{"compound": "ordered Ta0.25Nb0.75Mo", "space_group": "Pmmm", "system": "+0.8% uniaxial strain along [010]", "method": "PET-OMat-S (machine-learned potential)", "V/N [A^3/atom]": 16.9}
{"compound": "ordered Ga0.25Al0.75N", "space_group": "P-4m2", "system": "-1.2% biaxial strain in the (001) plane", "method": "OFR2", "V/N [A^3/atom]": 10.6}
{"compound": "Y2AuCu", "space_group": "P4/mmm", "method": "PBEsol", "V/N [A^3/atom]": 21.4}
{"compound": "Cd2MgZn3S2Se4", "space_group": "P1", "method": "PET-MAD-S 1.6+D3(BJ) (machine-learned potential)", "V/N [A^3/atom]": 23.6}
{"compound": "PbSn3S4", "space_group": "Cmmm", "method": "PBEsol", "V/N [A^3/atom]": 24.1}
{"compound": "YZrInGa", "space_group": "P4mm", "method": "PBEsol", "V/N [A^3/atom]": 21.4}
{"compound": "Nb4InAlC2", "space_group": "P-6m2", "method": "MACE-MPA-0 (machine-learned potential)", "V/N [A^3/atom]": 15.5}
{"compound": "silver phosphate", "space_group": "P-3m1", "method": "PET-OMAD-S (machine-learned potential)", "V/N [A^3/atom]": 13.5, "expt.": "Ag3PO4 (P-43n): volume = 13.68 Å³/atom (diffraction)"}
{"compound": "ScInGaAl3P6", "space_group": "P3", "method": "r2SCANh", "V/N [A^3/atom]": 22.1}
{"compound": "NbWRu6Si4", "space_group": "I4/mmm", "system": "at 6 GPa", "method": "r2SCAN", "V/N [A^3/atom]": 13.0}
{"compound": "SiSeS", "space_group": "I212121", "method": "LDA", "V/N [A^3/atom]": 22.5}
{"compound": "ScCo3B2", "space_group": "P6/mmm", "method": "LDA", "V/N [A^3/atom]": 9.7, "expt.": "volume = 10.27 Å³/atom (diffraction)"}